Computed values

Task: estimate the PET-MAD-S 1.6 (machine-learned potential) result for a neutral missing Ca atom in CaPd₇ (#225) (Pd-rich case, periodic cell with 32 atoms).
Answer: energy of formation 1.24 eV

Task: estimate the PET-OMAD-S (machine-learned potential) result for the (100) Ta₃Mo surface (#139) (6.9 Å slab).
Answer: surface energy σ 2.68 J/m²

Q: What does HSE06 give for the (010) PtSbSe surface (#31) (20.7 Å slab)?
A: The theoretical bandgap is 0.00 eV.

Q: What does HSE06@PBE give for the (0001) ilmenite-type zinc metastannate surface (14.0 Å slab)?
A: The theoretical bandgap is 3.63 eV.
As measured, bulk ZnSnO3 (R-3) has a band gap of 3.7 eV (powder, optical absorption).